T′-La2CuO4 (I4/mmm); DFT (PBEsol); volume 14 A^3/atom [observed: La2CuO4 (Cmce): volume = 13.63 Å³/atom (diffraction)]
Hf3Ir (Pm-3n); MACE-MPA-0 (machine-learned potential); volume 19 A^3/atom
Pt2Nb2MoWS12 (C2); rev-vdW-DF2; volume 19 A^3/atom
C4H5F2NO2 (P2_1/c), under 4.5 GPa pressure; rVV10; volume 8 A^3/atom [observed: C4H5F2NO2 (P21/c) at ambient pressure: volume = 9.49 Å³/atom (293 K, diffraction)]
YPt2P2 (P4/nmm); DFT-LDA; volume 17 A^3/atom
rock-salt MgSe, under 2 GPa pressure; PET-OMAD-S (machine-learned potential); volume 20 A^3/atom
C5H10N2Te2 (C2/c); rVV10; volume 11 A^3/atom
kesterite Cu2ZnGeS4 (I-4); DFT (PBEsol); volume 18 A^3/atom